Cs2BaPtO4 [I-4m2] by HSE06 → volume 20.5 Å³ per atom
Sc2AuIn [P4/mmm], at 2 GPa by LDA → volume 19.2 Å³ per atom
YZrInGa [F-43m] by PBEsol → lowest optical phonon at the zone centre (negative if imaginary) 127.2 cm⁻¹
Ta8Al [I4/mmm], -0.5% biaxial strain in the (001) plane by PBEsol → volume 17.4 Å³ per atom
Ag2W3Mo3O16 [C2] by r²SCAN → formation energy -1.85 eV per atom
Ti6PdSn [Pm-3] by r²SCAN → volume 16.9 Å³ per atom
SrNbO3 [I4/mcm] by mBEEF (remark: doubtful: it includes the strain energy of another functional's geometry) → formation energy -3.07 eV per atom
SnSi7 [Pm], on the lattice of GeSi7 by GFN1-xTB (tight binding) → calculated band gap 0.00 eV
Nb4C3N [P4/mmm], on the lattice of Hf4C3N by rSCAN → density of states within about 0.2 eV of the Fermi level 0.448 states/eV per atom
half-Heusler TaRhSn, +3% biaxial strain in the (001) plane by HSE06 → calculated smallest direct gap 1.702 eV
Mg2HgO3 [P4/nmm] by PBEsol → volume 11.4 Å³ per atom
HfSn4S6Se4 [P3m1], +1.5% biaxial strain in the (0001) plane by rVV10 → calculated band gap 0.45 eV
Sc2In2YN5 [R-3m] by revTPSS → hole mass (harmonic mean over directions) 0.413 m_e
MnAu2 [I4/mmm] by PET-OMat-S (machine-learned potential) (remark: without LO-TO splitting) → highest zone-center phonon frequency 170 cm⁻¹
SnPb3F4Br4 [Cm], +1.6% uniaxial strain along [010], other dimensions held by DD-RSH-CAM+SOC → calculated smallest direct gap 3.486 eV
MgAl2Se4 [I-42m] by EV93 → mean electron effective mass 0.24 electron masses
GaP [P42/mnm] by r²SCAN → formation energy -0.43 eV per atom [experiment: GaP (F-43m): formation enthalpy = -24 kcal/mol (298 K)]
LiMn2GaO4 [I-42m] by HSE06 (remark: not the ground state) → density 4.237 g/cm³, mean distance to the nearest neighbour 1.930 Å, lattice constant a 4.648 Å, lattice constant c 9.089 Å, mean distance from the Mn site to its 4 nearest neighbours 2.049 Å
Ti2HfZn [I4/mmm] by PBEsol → volume 16.8 Å³ per atom
Li2HgSnSeTe3 [Cm] by HSE06 → calculated band gap 1.26 eV
Na2ThAs2 [P-3m1], on the lattice of Na2ThP2 by r²SCAN → lowest optical phonon at the zone centre (negative if imaginary) 115.7 cm⁻¹, mean electronic relative permittivity 8.858, long-wavelength refractive index (mean over directions) 2.976
MnBi2 [Pnnm] by PET-OMat-S (machine-learned potential) (remark: not the ground state) → lowest optical phonon at the zone centre (negative if imaginary) 46.09 cm⁻¹
SrMgAu2Sn [I-4m2] by optB86b-vdW → volume 24.1 Å³ per atom
CaMg2BiAs [P3m1] by TASK → hole mass (harmonic mean over directions) 0.294 m_e
Ca2Pd2CoNiP4 [C222] by r2SCAN+rVV10 (remark: doubtful: it includes the strain energy of another functional's geometry) → formation energy -0.86 eV per atom
MgGa2 [P-62m] by LDA → volume 17.9 Å³ per atom [experiment: MgGa2 (P63/mmc): volume = 19.01 Å³/atom (diffraction)]
Mg2Cu3S4Te [R3m], -3% uniaxial strain along [0001] by PET-OMat-S (machine-learned potential) → energy relative to the unstrained cell 4.665 meV/atom, uniaxial stress, positive in tension -2.328 GPa
MoPt3 [P63/mmc] by optB86b-vdW → density of states within about 0.2 eV of the Fermi level 0.723 states/eV per atom
Ba2Ag2IBr5 [Cm] by PBEsol → hole mass (harmonic mean over directions) 0.863 m_e, shear modulus (Hill average) 8.27 GPa, Young's modulus (Hill average) 22.19 GPa, highest zone-centre vibration of the computed cell 157.9 cm⁻¹, energy of mixing from BaAgI3 and BaAgBr3 in the C2/m structure 5.610 meV/atom, Poisson's ratio (Hill average) 0.342
Sc2GeTe [R-3m] by r²SCAN → density 5.149 g/cm³, mean distance to the nearest neighbour 2.800 Å, lattice constant a 4.012 Å, lattice constant c 20.14 Å, shortest distance from Sc to another atom 2.735 Å
K4NaAg3O4 [I-42m] by MACE-MPA-0 (machine-learned potential) → formation energy -0.76 eV per atom
Ta6RuCo [Pm-3] by r2SCAN+rVV10 → density of states within about 0.2 eV of the Fermi level 0.620 states/eV per atom